CaFe3O5 (Cmcm): calculated and measured properties

Volume. Calculations give 10.71 Å³/atom with DFT-PBE, 10.5 Å³/atom with DFT-r2SCAN, 10.71 Å³/atom with r2SCAN+U, 11.12 Å³/atom with PET-OMat-S (machine-learned potential) and 10.62 Å³/atom with r2SCAN+U+rVV10. Measurements give 10.62 Å³/atom (diffraction).